Computed values

At the r2SCAN level, Ba2SrTi3O9 [Cmmm, orthorhombic] ((001) biaxial strain, ε = +2%) shows a cell volume per atom of 12.9 A^3/atom.
According to PBE, rutile-type manganous fluoride has a Hill-averaged shear modulus GH of 27.05 GPa, an E_VRH of 73.30 GPa, a highest spin moment of any atom of 4.167 Bohr magnetons, a polycrystalline Poisson's ratio ν (Hill average) of 0.355 and a polycrystalline longitudinal elastic wave velocity vl of 5.614 km s⁻¹. Experiment gives MnF2 (P42/mnm) a shear modulus of 30.84 GPa (rutile, 298 K, Hill average from single-crystal elastic constants, resonance), an ordered moment of 5 μB (rutile, for Mn), a Poisson's ratio of 0.349 (rutile, 293 K, Hill average of single-crystal constants, pulse ultrasonic) and a longitudinal speed of sound of 5.742 km/s (rutile, 293 K, Hill average of single-crystal constants, pulse ultrasonic).
At the PBEsol level, VNbO4 [Cmmm, orthorhombic] shows a cell volume per atom of 10.8 A^3/atom.
At the PET-OMAD-S (machine-learned potential) level, orthorhombic silicon(IV) sulfide (remark: doubtful: it includes the strain energy of another functional's geometry) shows a formation energy per atom of -0.67 eV atom⁻¹. Experiment gives SiS2 (Ibam) a formation enthalpy of -250 kJ/mol (298 K, thermochemical tables).
According to r2SCAN, NaTiNi2F10 [Fdd2, orthorhombic] has a highest spin moment of any atom of 1.410 Bohr magnetons.
According to PBE, Mg2HfGeO6 [R3, rhombohedral] ((0001) biaxial strain, ε = +1.5%) has an effective mass of electrons of 0.44 m₀.
According to PBE, Ga2AlP2As [P3m1, trigonal] has a mh* (harmonic average over directions) of 0.183 m₀, a Hill-averaged shear modulus GH of 46.28 GPa, an E_VRH of 114.7 GPa, an elastic stiffness coefficient c11 of 143.4 GPa and an elastic stiffness coefficient c12 of 43.03 GPa.
According to RPBE, ZnPtO3 [Cmcm, orthorhombic] (at 6 GPa) has an effective mass of electrons of 1.01 m₀.
According to PW91, CsLiTaNbO6 [R3m, rhombohedral] (remark: doubtful: it includes the strain energy of another functional's geometry) has a formation energy per atom of -2.56 eV atom⁻¹.
At the PBE+D3(BJ) level, MgCd2HgTe4 [Pm, monoclinic] shows a mh* (harmonic average over directions) of 0.203 m₀.
At the optB88-vdW level, face-centered cubic gold shows an elastic stiffness coefficient c44 of 25.14 GPa, a polycrystalline Poisson's ratio ν (Hill average) of 0.443, a polycrystalline longitudinal elastic wave velocity vl of 3.026 km s⁻¹, a transverse wave speed cT in a polycrystalline solid of 0.969 km s⁻¹ and a Debye characteristic temperature from elastic data of 125.5 K. In experiments on it, the C44 is 42 GPa (fcc), the Poisson's ratio is 0.44 (293 K), the longitudinal speed of sound is 3.24 km/s (polycrystal, 295 K), the transverse speed of sound is 1200 m/s (293 K, hard drawn) and the Debye temperature is 175 K (Bloch-Grüneisen fit to resistivity).
According to PBE0, delafossite ScCuO2 [R-3m] (+2.4% uniaxial strain along [0001]) has a computed band-gap energy of 4.38 eV. In experiments on unstrained ScCuO2 (3-layer polytype, R-3m), the optical gap is 3.88 eV (powder, UV-vis absorption spectra).
According to LAK, KScTi2O6 [Pmm2, orthorhombic] has a formation energy per atom of -3.30 eV atom⁻¹.
At the PBE0 level, sulvanite Cu3VS4 shows a computed minimum direct energy gap of 3.187 eV.
At the PBE+U level, CoZr2O5 [Cmcm] shows a highest spin moment of any atom of 2.730 Bohr magnetons.
At the PBE level, GeSiO4 [I41/a, tetragonal] (in the SnSiO4 lattice) shows an average nearest-neighbor distance of 1.758 Å and a mean bond length between the Ge site and its 8 nearest neighbours of 2.224 Å.
According to PBE, 4H-SiC [P63mc] (+2% uniaxial strain along [0001]) (remark: without LO-TO splitting) has a highest optical phonon frequency at Γ of 865 1/cm. Experimentally, unstrained SiC (3C (zinc blende), F-43m) has a highest zone-centre phonon of 797.5 cm⁻¹ (292 K, FTIR reflectance).
According to PBEsol, CuCo2Ni3 [C2/m, monoclinic] has a total magnetic moment per atom of 0.84 μB/atom.
At the HSE06@PBE level, lithium metagermanate [Cmc21, orthorhombic] ((010) biaxial strain, ε = +0.5%) shows a computed band-gap energy of 5.36 eV. Experimentally, unstrained Li2GeO3 (Cmc21) has an optical gap of 6.0 eV.
At the PBE+U level, Gd3TiSb5 [P63/mcm] shows a cell volume per atom of 26.0 A^3/atom.
At the PBE level, Zr9Co7In14 [Fm-3m, cubic] shows a formation energy per atom of -0.32 eV atom⁻¹.
At the PET-OMAD-S (machine-learned potential) level, SbTe [P63/mmc] (started as wurtzite) shows an energy per atom referenced to the P-3m1 structure of 298.9 meV per atom.
According to PBEsol, InAlO3 [R32, rhombohedral] (ε_[0001] = +1.5%, uniaxial) (remark: without LO-TO splitting) has a highest optical phonon frequency at Γ of 664 1/cm.
At the revPBE level, α-hafnium metal shows a DOS near EF (about ±0.2 eV) of 0.784 states/eV per atom.